DFT results

compound & symmetry & system & theory & remark & result & measured \\
\hline
6H-zinc sulfide & P6$_{3}$mc, #186 & (10$\bar{1}$0)-oriented surface, 10.9 Å film & PBE+D4 & - & valence band maximum below the vacuum level 5.08 eV & ZnS (phase not stated): ionisation energy 7.5 eV (photothreshold) \\
MnFeNi$_{2}$ intermetallic & P4mm, #99 & - & MEAM (force field) & without LO-TO splitting & top zone-centre optical mode 280 cm⁻¹ & - \\
ordered PtS$_{0.5}$SeTe$_{0.5}$ & Pm, #6 & bismuth incorporated on the selenium sublattice (site 1 of 2), 12.5% Bi & optB88-vdW & - & density of states N(E) averaged over approximately E$_{F}$ ± 0.4 eV 0.273 states/eV per atom & - \\
vanadium silicide VSi & Amm2, #38 & (010)-oriented surface, 10.5 Å film & PBE & - & density of states N(E) averaged over approximately E$_{F}$ ± 0.2 eV 0.692 states/eV per atom & - \\
ordered Cd$_{0.8}$Zn$_{0.2}$S$_{0.4}$Se$_{0.6}$ & Imm2, #44 & - & PBE+D3(BJ) & - & theoretical band gap 0.84 eV & - \\
ordered Sn$_{0.25}$Ge$_{0.75}$ & P3m1, #156 & antimony incorporated on the germanium sublattice (next to 1 Ge and 3 Sn), 1 in 27 & r2SCAN & - & density of states N(E) averaged over approximately E$_{F}$ ± 0.4 eV 0.127 states/eV per atom & - \\
gallium arsenide & - & (110)-oriented surface, 16.0 Å film & AM05 & - & theoretical direct band gap 0.936 eV & bulk GaAs (sphalerite, F-43m): band gap 1.42 eV (298 K) \\
FeNiAs4 & R-3m & P substituting for As (4-fold site), 1 in 16 & PET-OMat-S (machine-learned potential) & - & ΔE$_{sub}$ 0.03 eV & - \\
lithium manganese arsenide LiMnAs & P4/nmm, #129 & (100)-oriented surface, 3.8 Å film & PBEsol & not the ground state & electron work function 3.40 eV & - \\
silicon carbide & Pm, #6 & nitrogen incorporated on the carbon sublattice (site 2 of 6), 1 in 12 & r2SCAN & - & density of states N(E) averaged over approximately E$_{F}$ ± 0.4 eV 0.033 states/eV per atom & - \\
ordered Mg$_{0.5}$Hg$_{0.5}$Te$_{0.25}$Se$_{0.75}$ & R3m, #160 & iodine incorporated on the selenium sublattice (site 2 of 3), 1 in 12 & PBEsol & - & cell parameter a 4.418 angstrom; c lattice constant 42.31 angstrom; average bond length at the dopant site (4 nearest neighbors) 3.007 angstrom; change in average atomic volume 2.533 % & - \\
calcium carbide & I4/mmm, #139 & - & r2SCAN & - & theoretical largest E$_{g}$ near the Fermi energy 1.657 eV; theoretical ε(lowest unoccupied) − ε(highest occupied) 1.657 eV & - \\
C14 ZrMn2 & P63/mmc & (10-10) surface, 8.4 Å film & PBEsol & - & density of states N(E) averaged over approximately E$_{F}$ ± 0.2 eV 1.248 states/eV per atom; spin polarization near the Fermi level 10.11 %; maximum atom-resolved spin moment 3.010 μB & - \\
4H-germanium & - & (0001)-oriented surface, 6.6 Å film, hydrogen-capped & PBEsol+D3(BJ)+SOC & doubtful: it includes the strain energy of another functional's geometry & E$_{surf}$ with the bulk solid and H$_{2}$ molecules as reference states 0.454 J/m² & - \\
ordered Ga$_{0.2}$Al$_{0.8}$P & I$\bar{4}$, #82 & (100)-oriented surface, 17.3 Å film & MS2 & doubtful: it includes the strain energy of another functional's geometry & surface energy γ 1.72 J/m² & - \\
Ga$_{2}$AuBi$_{3}$ intermetallic & P6/mmm, #191 & (11$\bar{2}$0)-oriented surface, 5.4 Å film & PBEsol & - & theoretical band gap 0.00 eV & - \\
2H-cadmium iodide & - & 2D sheet, 4 layers & MS2 & - & valence band maximum below the vacuum level 6.47 eV & - \\
wurtzite GaP & P63mc & - & PBE0@PBE & - & theoretical largest E$_{g}$ near the Fermi energy 2.681 eV; theoretical ε(lowest unoccupied) − ε(highest occupied) 2.681 eV & GaP (wurtzite, P63mc): band gap 2.13 eV (nanostructure, 4 K) \\
ordered Ga$_{0.8}$Al$_{0.2}$As$_{0.8}$Sb$_{0.2}$ & Cm, #8 & (010)-oriented surface, 6.1 Å film & PBEsol & - & valence band maximum below the vacuum level 4.99 eV & - \\
ZrPCl & P3m1, #156 & oxygen incorporated on the chlorine sublattice, under +2.4% of biaxial strain in the (0001) plane, 1 in 9 & LDA & doubtful & net spin magnetic moment per cell 0.002 μB; maximum atom-resolved spin moment 0.000 μB & - \\
Tl$_{3}$AsSeS$_{2}$ & Cm, #8 & - & PBEsol & - & bulk elastic modulus 25 GPa & - \\
ordered W$_{0.75}$Mo$_{0.25}$S$_{1.25}$Te$_{0.75}$ & Pm, #6 & - & rev-vdW-DF2 & - & density 7.799 g/cc; average distance from each atom to its closest neighbor 2.489 angstrom; cell parameter a 5.659 angstrom; unit cell dimension b 3.301 angstrom; c lattice constant 13.58 angstrom; cell angle beta (conventional cell) 92.44 degrees & - \\
C49 hafnium disilicide & Cmcm, #63 & (001)-oriented surface, 7.3 Å film & PET-OMat-S (machine-learned potential) & - & surface energy γ 1.52 J/m² & - \\
half-Heusler TiNiSi & - & (110)-oriented surface, 7.8 Å film & PBEsol & doubtful: the gap is so narrow that the bands may be crossed or inverted & theoretical direct band gap 0.184 eV & - \\
Ga$_{2}$CS & R3m, #160 & cadmium incorporated on the gallium sublattice (3-fold site), 1 in 14 & PBE & doubtful: the moment doesn't fit the electron count, so bands are partly filled on this k-mesh & theoretical largest E$_{g}$ near the Fermi energy 0.673 eV; theoretical ε(lowest unoccupied) − ε(highest occupied) 0.000 eV & - \\
Bi$_{3}$SbO$_{2}$S$_{4}$ & - & 2D sheet & HSE06+D3(BJ) & - & theoretical band gap 2.71 eV & - \\
ordered Ga$_{1.5}$Al$_{0.5}$O$_{3}$ & R3, #146 & lead incorporated on the aluminum sublattice, 1 in 4 & PBE & - & net spin magnetic moment per cell 0.924 μB; maximum atom-resolved spin moment 0.231 μB & - \\
KFeSe2 & C2/c & Cd substituting for Fe, 1 in 8 & PBEsol & - & cell parameter a 7.206 angstrom; unit cell dimension b 11.37 angstrom; c lattice constant 5.572 angstrom; average bond length at the dopant site (4 nearest neighbors) 2.599 angstrom; change in average atomic volume 2.575 % & - \\
ordered AgTa$_{0.5}$Nb$_{0.5}$O$_{3}$ & R3, #146 & - & SevenNet-l3i5 (machine-learned potential) & - & formation energy from the elements -1.87 eV per atom & - \\
tin lead fluoride SnPb$_{3}$F$_{8}$ & Pm$\bar{3}$m, #221 & - & WC & - & reciprocal of the direction-averaged inverse hole effective mass 2.293 m_0 & - \\
hafnium titanium nitride HfTi$_{2}$N$_{3}$ & I4/mmm, #139 & (110)-oriented surface, 6.5 Å film & WC & - & density of states N(E) averaged over approximately E$_{F}$ ± 0.2 eV 0.357 states/eV per atom & - \\
Al$_{3}$As$_{2}$Sb & Imm2, #44 & neutral antimony vacancy defect, 30-atom cell & PBEsol & doubtful: the moment doesn't fit the electron count, so bands are partly filled on this k-mesh & theoretical largest E$_{g}$ near the Fermi energy 0.484 eV; theoretical ε(lowest unoccupied) − ε(highest occupied) 0.000 eV & - \\